Simulation summary

When MnPSe3 (space group R-3) is calculated with r2SCAN meta-GGA, the volume is 24.7 Å³/atom.
When KOH (space group P2$_1$/c) is calculated with r²SCAN+D4, the volume is 13.4 Å³/atom. Experimentally, it has a volume of 14.04 Å³/atom (diffraction).
When niter (KNO$_3$) is calculated with PBE+D3, the a is 6.399 Å, the unit cell dimension b is 5.448 Å and the unit-cell parameter c is 9.183 Å. In experiments on it, a = 6.431, b = 5.414, c = 9.166 Å (298 K, diffraction, on the paper's own axes).
When Pb4V2O4(Se2O5)(SeO3)4 (space group Fdd2) is calculated with DFT (PBE), the a is 12.357 Å, the unit cell dimension b is 26.095 Å and the unit-cell parameter c is 13.603 Å. Experiment gives Pb4V2O4(Se2O5)(SeO3)4 (Fdd2) a = 12.215, b = 25.029, c = 13.015 Å (296 K, diffraction, on the paper's own axes).
We ran HSE06 hybrid DFT on ZB InAs and found that its ε$_s$ is 15.2. In experiments on it, the static permittivity is 14.6 (300 K).
When rock-salt SnTe (space group Fm$\bar{3}$m) is calculated with optB86b-vdW (remark: too near zero to be told from an imaginary frequency), the TO phonon frequency at Γ is 11.4 1/cm. In experiments on it, the zone-centre TO phonon is 3.2 meV (rock salt, 4 K).
We ran optB86b-vdW on W$_5$B$_{21}$ (space group P6$_3$/m) and found that its formation energy per atom is -0.22 eV per atom.
When cubic SrF$_2$ is calculated with rVV10, the shear modulus (isotropic average) is 33.4 GPa, the aggregate Young's modulus is 86.8 GPa, the Poisson's ratio of a randomly oriented polycrystal is 0.301, the elastic stiffness c11 is 123 GPa, the elastic stiffness c12 is 47.8 GPa and the elastic stiffness c13 is 47.8 GPa. Experimentally, SrF2 (Fm-3m) has a shear modulus of 34.5 GPa, a Young's modulus of 89.8 GPa (260 K, Hill average of single-crystal elastic constants), a Poisson's ratio of 0.29 (cubic, 293 K, polycrystal average from single-crystal data), a C11 of 124.8 GPa (298 K, ultrasonic pulse superposition) and a C12 of 43.05 GPa (fluorite, single crystal, 300 K, ultrasonic).
We ran CAM-B3LYP on Na2Ta4O11 (space group R-3c) (on the r2SCAN structure) and found that its theoretical smallest direct gap is 8.30 eV. Experimentally, it has a smallest direct gap of 4.5 eV (powder, UV-vis diffuse reflectance).
We ran r2SCAN meta-GGA on MnP-type IrSi (space group Pnma) and found that its volume is 14.1 Å³/atom. As measured, it has a volume of 13.99 Å³/atom (diffraction).
When wurtzite InN is calculated with r2SCAN meta-GGA, the theoretical energy gap is 0.00 eV. In experiments on it, the band gap is 0.7 eV (approximate).
When K$_2$Si$_2$O$_5$ (space group Cc) is calculated with r²SCAN0, the a is 16.415 Å, the unit cell dimension b is 11.213 Å, the unit-cell parameter c is 9.926 Å and the crystallographic angle β is 116.30 degrees.
When B2 TiRu is calculated with SCAN, the a is 3.057 Å. As measured, it has a = 3.06 Å.
When α-CuN$_3$ is calculated with DFT (PBEsol), the high-frequency dielectric constant is 5.48.
When zircon-type ErPO$_4$ is calculated with AM05, the a is 6.852 Å and the unit-cell parameter c is 5.954 Å. As measured, it has a = 6.863, c = 6.007 Å (zircon).
We ran r²SCAN0 on CsTmCdTe3 (space group Cmcm) (remark: 4f levels left out) and found that its theoretical energy gap is 3.16 eV. Experiment gives it a band gap of 2.01 eV (orthorhombic).
We ran r²SCAN+D3 on pyrite-type PtAs$_2$ and found that its elastic stiffness c33 is 346 GPa, its elastic stiffness c44 is 83.2 GPa and its elastic stiffness c66 is 83.2 GPa.
We ran r²SCAN+rVV10 on PbO (space group P4/nmm) and found that its cohesive energy is 4.25 eV per atom. As measured, it has a cohesive energy of 3.4214 eV per atom (red, 0 K).
When orthorhombic CsPbBr3 (space group Pnma) is calculated with r2SCAN meta-GGA, the cohesive energy is 3.00 eV per atom.
We ran BEEF-vdW on FeOCl (space group Pmmn) and found that its a is 3.404 Å, its unit cell dimension b is 3.721 Å and its unit-cell parameter c is 8.292 Å. Experimentally, FeOCl (Pmmn) has a = 3.302, b = 3.78, c = 7.917 Å (diffraction, on the paper's own axes).
We ran BEEF-vdW, with its ensemble's spread on ZrI$_3$ (space group Pmmn) and found that its formation energy per atom is -0.96 eV per atom. Experimentally, ZrI3 (phase not stated) has a formation enthalpy of -397.48 kJ/mol (298 K).
When K$_2$AgVS$_4$ (space group Fddd) is calculated with vdW-DF2, the a is 6.041 Å, the unit cell dimension b is 13.195 Å and the unit-cell parameter c is 22.366 Å. As measured, K2AgVS4 (Fddd) has a = 5.807, b = 12.939, c = 22.296 Å (diffraction, on the paper's own axes).
We ran r²SCAN's gap plus its shift to 300 K, by r²SCAN's harmonic phonons, and in part a learned potential's expansion of a structure that it relaxed and DFT didn't on marcasite RuP$_2$ (on the r2SCAN structure) and found that its theoretical energy gap is 0.49 eV. Experimentally, it has an optical gap of 0.8 eV (single crystal, 298 K, contains 0.85 wt% Sn from flux, optical absorption edge).
When Ce3Al (space group P63/mmc) is calculated with r²SCAN+D3 (remark: in its own antiferromagnetic order), the magnetization M is 0.00 μB/atom.